Task: estimate the PET-MAD-S 1.6 (machine-learned potential) result for ordered W0.5Mo0.5O3 [#129] (under biaxial strain of +0.5% in the (110) plane) (remark: without LO-TO splitting).
Answer: highest Γ-point phonon frequency 1015 1/cm

Q: What does PET-OMat-S (machine-learned potential) give for Sr2MnOsO6 [P4/mmm] (remark: without LO-TO splitting)?
A: The highest Γ-point phonon frequency is 669 1/cm.

Task: estimate the r²SCAN result for Ca2HfZrO6 [Fm-3m].
Answer: ΔHf -3.44 eV/atom

Q: What does PBEsol give for Ge2SiN4 [#122] (under biaxial strain of +2% in the (001) plane) (remark: doubtful)?
A: The hole conductivity effective mass (directional harmonic mean) is 1.469 mₑ.

Task: estimate the AM05 result for TiSiC2 [P63mc] (remark: doubtful: it includes the strain energy of another functional's geometry).
Answer: ΔHf -0.07 eV/atom

Task: estimate the PET-OMat-S (machine-learned potential) result for ordered EuHg0.5Cd0.5 [#225].
Answer: V/N 30.0 Å³ per atom

Q: What does PBE give for Sn4S7Se [R3m] (-1% uniaxial strain along [0001])?
A: The electron band mass is 0.43 mₑ.

Q: What does PBEsol give for BaCaTi2O6 [#123] (8 GPa)?
A: The V/N is 11.5 Å³ per atom.

Q: What does PBE give for Ti2W3 [#12]?
A: The N(E) within ~0.2 eV of EF is 1.100 states/eV per atom.

Q: What does PBE give for K3Cl2Br [I4/mmm]?
A: The isotropic shear modulus μ (Hill approximation) is 8.64 GPa, the Hill Young's modulus EH is 22.01 GPa, the C11 is 27.00 GPa, the C12 is 15.47 GPa and the C13 is 5.79 GPa.

Q: What does GFN1-xTB (tight binding) give for B2NP [R3m] (+1.6% uniaxial strain along [0001])?
A: The frequency of the lowest Γ-point optical mode (negative values denote imaginary frequencies) is 284.2 1/cm.

Q: What does AM05+U give for PbCaFeTaO6 [#216]?
A: The magnetization M is 0.50 μB per atom.

Q: What does GW (G₀W₀@LDA) give for rock-salt RbCl [#225]?
A: The calculated band-gap energy is 7.75 eV.
Experimentally, RbCl (Fm-3m) has a band gap of 8.2 eV (rocksalt, 80 K, direct, Γ15(3/2)-Γ1 interband threshold, optical absorption).

Q: What does r²SCAN give for TlAu7O4 [#12]?
A: The hole conductivity effective mass (directional harmonic mean) is 0.375 mₑ.

Q: What does LAK give for ordered Hf0.8Ti0.2C [#71] (remark: doubtful: it includes the strain energy of another functional's geometry)?
A: The ΔHf is -1.02 eV/atom.

Task: estimate the HSE06@PBE result for ordered CdS0.5Se0.5 [#8] (Cm site ordering, fraction of unlike pairs = 56%) (remark: doubtful: the k-mesh, or the interpolation on it, may be too coarse).
Answer: calculated band-gap energy 1.63 eV

Q: What does PBE give for thortveitite-type Cd2As2O7 (under biaxial strain of +1.5% in the (001) plane)?
A: The V/N is 14.7 Å³ per atom.
Measurements on unstrained Cd2As2O7 (C2/m) find a volume of 13.55 Å³/atom (293 K, diffraction).

Task: estimate the PBEsol result for YTaO4 [#115].
Answer: hole conductivity effective mass (directional harmonic mean) 1.334 mₑ

Q: What does PBE give for RuPtNiAl3 [#99]?
A: The N(E) within ~0.2 eV of EF is 0.294 states/eV per atom, the orientationally averaged unscreened plasma frequency is 5.168 eV, the basal-plane Drude plasma energy ħω_p is 5.819 eV, the ħω_p,c is 3.521 eV, the product of resistivity and electron mean free path, averaged over directions is 13.16 10⁻¹⁶ Ω m² and the ρλ perpendicular to the c-axis is 10.19 10⁻¹⁶ Ω m².

Q: What does r²SCAN give for ordered GeS0.5Se0.5 [#166]?
A: The ΔHf is -0.14 eV/atom.

Task: estimate the MACE-MPA-0 (machine-learned potential) result for Li4Cl3Br [C2/m] (remark: without LO-TO splitting).
Answer: highest Γ-point phonon frequency 375 1/cm

Task: estimate the r2SCAN+rVV10 result for Ba2ZrTiO6 [#123] (+3% [001] uniaxial strain) (remark: doubtful).
Answer: hole conductivity effective mass (directional harmonic mean) 1.296 mₑ

Task: estimate the MACE-MPA-0 (machine-learned potential) result for Sr2ZrRuO6 [#127] (-1% [110] uniaxial strain).
Answer: ΔE vs. the undeformed cell 0.785 meV atom⁻¹ and stress along the uniaxial loading direction (positive for tension) -1.891 GPa

Task: estimate the r²SCAN result for TlSe-type In0.5Ga0.5Se (under biaxial strain of -3% in the (100) plane).
Answer: V/N 25.2 Å³ per atom